First-principles data

When the lithium barium arsenide LiBaAs (P$\bar{6}$m2, #187) is calculated with DFT (PBEsol), the mean atomic volume is 26 Å^3/atom.
When alpha′-InAg$_{3}$ (Pm$\bar{3}$m, #221) (under 5 GPa pressure) is calculated with PET-OMAD-S (machine-learned potential), the mean atomic volume is 17 Å^3/atom. Measurements on InAg3 (Pm-3m) at ambient pressure find a volume of 17.79 Å³/atom (diffraction).